DFT results

Crystal & Symmetry & Theory & Remark & Result & measured \\
\hline
ordered CsBr$_{0.5}$I$_{0.5}$ & P4/mmm, No. 123 & DFT-PBEsol & - & VRH shear modulus G 8.53 GPa; E$_{Hill}$ 21.35 GPa; elastic stiffness c11 28.19 GPa; elastic stiffness c12 7.14 GPa; elastic stiffness c13 7.45 GPa & - \\
ordered Hg$_{0.5}$Zn$_{0.5}$Se$_{0.5}$Te$_{0.5}$ & P3m1, No. 156 & DFT-PBEsol & - & VRH shear modulus G 18.17 GPa; E$_{Hill}$ 48.71 GPa; elastic stiffness c11 74.96 GPa; elastic stiffness c12 40.60 GPa; elastic stiffness c13 33.27 GPa; elastic stiffness c33 95.81 GPa & - \\
InAl2As2Sb & P3m1 & PET-OMat-S (machine-learned potential) & - & VRH shear modulus G 29.13 GPa; E$_{Hill}$ 73.72 GPa; elastic stiffness c11 88.94 GPa; elastic stiffness c12 31.42 GPa; elastic stiffness c13 30.64 GPa; elastic stiffness c33 109.5 GPa & - \\
BaYbPBr & R3m, No. 160 & PET-OMat-S (machine-learned potential) & doubtful: it relaxed to a cell whose proportions differ from the given one's by over 8% & VRH shear modulus G 17.42 GPa; E$_{Hill}$ 44.60 GPa; elastic stiffness c11 68.23 GPa; elastic stiffness c12 21.07 GPa; elastic stiffness c13 24.10 GPa; elastic stiffness c33 38.92 GPa & - \\
L12 Ni$_{3}$Pd & - & MEAM (force field) & - & VRH shear modulus G 78.47 GPa; E$_{Hill}$ 206.5 GPa; Γ-point frequency of the computational cell's topmost phonon branch 278.5 cm-1; mixing enthalpy (reference states: Ni and Pd, both in space group Fm$\bar{3}$m) 18.16 meV per atom; ν$_{VRH}$ 0.316; longitudinal acoustic velocity (polycrystalline average) 5.487 km s⁻¹ & - \\
TaNb$_{5}$N$_{6}$ & Pmm2, No. 25 & MACE-MPA-0 (machine-learned potential) & - & VRH shear modulus G 175.6 GPa; E$_{Hill}$ 460.6 GPa & - \\
half-Heusler LiZnP & - & DFT-r2SCAN & - & VRH shear modulus G 57.27 GPa; E$_{Hill}$ 135.0 GPa; elastic stiffness c11 138.7 GPa; elastic stiffness c12 35.57 GPa; elastic stiffness c44 61.41 GPa; ν$_{VRH}$ 0.178 & - \\
Zr$_{4}$NbN$_{5}$ & C2/m, No. 12 & PET-OMat-S (machine-learned potential) & - & VRH shear modulus G 121.9 GPa; E$_{Hill}$ 314.1 GPa; ν$_{VRH}$ 0.288 & - \\
Cu$_{2}$NiSn & P2$_{1}$/m, No. 11 & SevenNet-0 (machine-learned potential) & - & VRH shear modulus G 20.31 GPa; E$_{Hill}$ 57.87 GPa; ν$_{VRH}$ 0.424; longitudinal acoustic velocity (polycrystalline average) 4.104 km s⁻¹; transverse elastic wave velocity in the polycrystal 1.487 km s⁻¹; θ$_{D}$ from elastic constants 209.8 K & - \\
Li4ZrTiO6 & C2 & MACE-MPA-0 (machine-learned potential) & - & VRH shear modulus G 71.71 GPa; E$_{Hill}$ 177.8 GPa; Γ-point frequency of the computational cell's topmost phonon branch 679.2 cm-1; mixing enthalpy with respect to C2/c Li$_{2}$ZrO$_{3}$ and C2/c Li$_{2}$TiO$_{3}$ 1.886 meV per atom; ν$_{VRH}$ 0.240; longitudinal acoustic velocity (polycrystalline average) 7.473 km s⁻¹ & - \\
TlAg & Pm-3m & PBE+D3(BJ) & - & VRH shear modulus G 3.53 GPa; E$_{Hill}$ 10.35 GPa; ν$_{VRH}$ 0.467 & - \\
ordered GaAs$_{0.25}$P$_{0.25}$Sb$_{0.5}$ & Pm, No. 6 & DFT-PBE & - & VRH shear modulus G 34.46 GPa; E$_{Hill}$ 85.24 GPa; Γ-point frequency of the computational cell's topmost phonon branch 325.4 cm-1; mixing enthalpy with respect to Pmc21 Ga$_{2}$AsSb and Pmc21 Ga$_{2}$PSb 2.457 meV per atom; ν$_{VRH}$ 0.237; empirically estimated Vickers hardness 5.203 GPa & - \\
tiemannite (HgSe) & - & DFT (LDA) & doubtful & VRH shear modulus G 12.16 GPa; E$_{Hill}$ 34.08 GPa; elastic stiffness c11 64.84 GPa; elastic stiffness c12 53.99 GPa; elastic stiffness c44 20.68 GPa; ν$_{VRH}$ 0.401 & shear modulus 14.8 GPa (isotropic average of measured elastic constants), C11 59.5 GPa (300 K, 10 MHz ultrasonic pulse-echo), C12 51.9 GPa, C44 23 GPa (single crystal), Poisson's ratio 0.361 (isotropic average of measured elastic constants) \\
GeSi$_{3}$C$_{3}$Sn & Cm, No. 8 & MACE-MPA-0 (machine-learned potential) & - & VRH shear modulus G 54.41 GPa; E$_{Hill}$ 142.2 GPa; ν$_{VRH}$ 0.307; empirically estimated Vickers hardness 8.216 GPa & - \\
In2Sc2GaAlN6 & Cm & SevenNet-l3i5 (machine-learned potential) & - & VRH shear modulus G 51.56 GPa; E$_{Hill}$ 137.8 GPa; Γ-point frequency of the computational cell's topmost phonon branch 682.1 cm-1; mixing enthalpy with respect to Cm In$_{2}$Ga$_{3}$AlN$_{6}$ and Cm In$_{2}$Sc$_{3}$AlN$_{6}$ 2.599 meV per atom & - \\
ZnTe & F-43m & MACE-MPA-0 (machine-learned potential) & - & VRH shear modulus G 20.50 GPa; E$_{Hill}$ 53.57 GPa; elastic stiffness c11 62.66 GPa; elastic stiffness c12 37.95 GPa; elastic stiffness c44 28.78 GPa; ν$_{VRH}$ 0.307 & shear modulus 23.5 GPa, Young's modulus 61.1 GPa, C11 71.3 GPa (300 K), C12 40.7 GPa (cubic), C44 30.8 GPa (cubic), Poisson's ratio 0.3 \\